Q: What does r²SCAN give for NbRh3 (P63/mmc)?
A: The density is 11.54 g/cm³, the energy above competing phases is -104 meV/atom, the cohesive energy is 6.27 eV/atom and the states at Fermi level is 0.46 per eV per atom.

Q: What does r²SCAN give for MnNi3Al4 (Cmmm)?
A: The bulk modulus is 141 GPa.

Task: estimate the BEEF-vdW, on RPBE's structures result for the (001) surface of WSi (P4/nmm, tetragonal) (slab: large).
Answer: adsorption energy of C by BEEF-vdW 1.47 eV, adsorption energy of O by BEEF-vdW -0.35 eV and adsorption energy of C less that of O by BEEF-vdW 1.82 eV

Task: estimate the HSEsol result for Ca2ZnN2 (I4/mmm, tetragonal).
Answer: energy of formation -0.76 eV per atom
In the lab, it shows a formation enthalpy of -0.785 eV/atom (298 K, calorimetry).